carrollite (CuCo2S4): theory against experiment

Lattice constant a. Measurements give 9.482 Å (spinel), 9.46 Å (spinel), 9.464 Å (spinel) and 9.463 Å (295 K, powder XRD). Calculations give 9.425 Å with r²SCAN, 9.479 Å with GGA-PBE and 9.328 Å with GGA-PBEsol.

Band gap. Measurements give 0 eV (a metal, no gap). Calculations give 0.00 eV with MS2, 0.00 eV with TPSS, 0.00 eV with HSE, 0.00 eV with GGA-PBE, 0.00 eV with DFT-LDA, 0.00 eV with r²SCAN+rVV10, 0.00 eV with WC, 0.00 eV with r²SCAN and 0.00 eV with GGA-PBEsol.

Superconducting temperature. In the lab it is 4.2 K (by resistivity, susceptibility and heat capacity, on a polycrystal). Calculations give 2.1 K with r²SCAN, 2.1 K with anisotropic Eliashberg theory in r²SCAN, 2.1 K with isotropic Eliashberg theory in r²SCAN, 2.5 K with r²SCAN, by Allen and Dynes formula and 2.5 K with r²SCAN, by McMillan's formula.

Density. Experiment gives 4.85 g/cm³ (carrollite), 4.83 g/cm³ (carrollite, calculated from X-ray cell), 4.65 g/cm³ (carrollite (spinel)) and 4.84 g/cm³ (carrollite). Calculations give 5.069 g/cm³ with GGA-PBEsol, 4.96 g/cm³ with r²SCAN+rVV10, 4.83 g/cm³ with GGA-PBE and 4.91 g/cm³ with r²SCAN.

Volume. Experiment gives 15.14 Å³/atom (diffraction). Calculations give 14.08 Å³/atom with DFT-LDA, 15.28 Å³/atom with CHGNet 0.3.0 (machine-learned potential), 14.96 Å³/atom with r²SCAN, 15.16 Å³/atom with PET-OMat-S (machine-learned potential), 15.22 Å³/atom with SevenNet-0 (machine-learned potential), 14.8 Å³/atom with r²SCAN+rVV10, 15.33 Å³/atom with MACE-MPA-0 (machine-learned potential), 15.21 Å³/atom with GGA-PBE and 14.5 Å³/atom with GGA-PBEsol.

Resistivity at 300 K. Experiment gives 400 μΩ cm (spinel, 300 K, p-type metal). Calculations give 93 μΩ cm with r²SCAN and 145 μΩ cm with GGA-PBEsol.